* tetragonal IrWO4 (I41md, No. 109): r2SCAN meta-GGA lattice constant a 6.522 Å, length of lattice vector c 6.315 Å, mass density 10.88 g/cm^3, ⟨dNN⟩ 1.963 Å, shortest Ir nearest-neighbour distance 2.021 Å, distance from iridium to the furthest atom in its first coordination sphere 2.072 Å
* orthorhombic CsNa4Cl5 (Immm, No. 71): PET-OMAD-S+D3(BJ) (machine-learned potential) lowest zone-centre optic mode frequency (negative when imaginary) -56.18 1/cm
* tetragonal Ca2CrO4 (I4/mmm, No. 139): GGA-PBEsol cell volume per atom 11 A^3/atom
* La2Ir3CuGa4 (P-4m2), +2% biaxial strain in the (110) plane, other dimensions held: HSEsol theoretical band-gap energy 0.0 eV
* monoclinic Mn7Ga2O6 (C2/m, No. 12): GGA-PBEsol cell volume per atom 11 A^3/atom
* tetragonal NbN (I41md, No. 109): r2SCAN meta-GGA cell volume per atom 11 A^3/atom; vs measured: NbN (Fm-3m): volume = 10.52 Å³/atom (diffraction)
* rhombohedral La4Zn2In (R-3m, No. 166): PET-MAD-S 1.6 (machine-learned potential) cell volume per atom 29 A^3/atom
* tetragonal CeNiAs2 (P4/nmm, No. 129): PET-OMat-S (machine-learned potential) GH 51.97 GPa, E_Hill 131.8 GPa, C11 165.5 GPa, C12 47.85 GPa, C13 77.90 GPa, C33 117.8 GPa
* monoclinic Hf3Nb4N7 (C2/m, No. 12): MACE-MPA-0 (machine-learned potential) GH 101.2 GPa, E_Hill 272.7 GPa, isotropic Poisson ratio (VRH) 0.347, polycrystalline longitudinal sound velocity 6.433 km/s, transverse acoustic velocity vT in polycrystalline form 3.114 km/s, Debye temperature derived from elastic moduli 462.7 K
* rhombohedral NaBrF2 (R-3m, No. 166), (0001) biaxial strain, ε = -3.6%: rSCAN E_strain 8.915 meV/atom, average in-plane normal stress (+ tensile, − compressive) -1.934 GPa
* tetragonal MnNiGa2 (P4/mmm, No. 123), same cell size and shape as MnPdGa2: WC local orbital moment on the most magnetic species 0.029 Bohr magnetons
* monoclinic C4Cl2F6Te (C2/c, No. 15): SevenNet-0+D3(BJ) (machine-learned potential) E_form -0.8 eV per atom